Simulation summary

Mg2Cd3Se5 in I-4m2 was studied in HSE, where its theoretical minimum direct band gap equals 2.25 eV.

Cs7AsTe2 in P21/m was studied in HSE, where its theoretical minimum direct band gap equals 1.12 eV and its theoretical electronic band gap Eg with SOC included equals 0.97 eV.

AlSbSiO6 in P42nm was studied in HSE, where its theoretical minimum direct band gap equals 4.64 eV.

bismuthinite (Bi2S3) was studied in HSE, where its theoretical minimum direct band gap equals 2.04 eV. In the lab, Bi2S3 (Pnma) shows a smallest direct gap of 1.7 eV (electrodeposited film).

BaCu2O4 in P4/mnc was studied in HSE, where its theoretical minimum direct band gap equals 3.32 eV.

Within HSE, HfSn3O8 in Pmma is found to have a theoretical minimum direct band gap of 2.99 eV and a theoretical electronic band gap Eg with SOC included of 2.99 eV.

Within HSE, RuZn2H6 in R-3 is found to have a theoretical minimum direct band gap of 4.34 eV and a theoretical electronic band gap Eg with SOC included of 3.86 eV.

Within HSE, RuAsTe in P2_1/c is found to have a theoretical minimum direct band gap of 1.86 eV and a theoretical electronic band gap Eg with SOC included of 1.62 eV.

Lu2Si2O7 in P21/c was studied in HSE, where its theoretical minimum direct band gap equals 6.71 eV and its theoretical electronic band gap Eg with SOC included equals 6.69 eV. Experiment gives Lu2Si2O7 (C2/m) an optical gap of 7.15 eV (10 K, exciton peak in synchrotron VUV luminescence excitation).

In7Te8Cl5 in P321 was studied in HSE, where its theoretical minimum direct band gap equals 1.69 eV and its theoretical electronic band gap Eg with SOC included equals 1.50 eV.

Cs2HgO2 in I4/mmm was studied in HSE, where its theoretical minimum direct band gap equals 3.58 eV.

Mg2SnSe2I2 in R-3m was studied in r2SCAN+rVV10, where its theoretical minimum direct band gap equals 1.54 eV.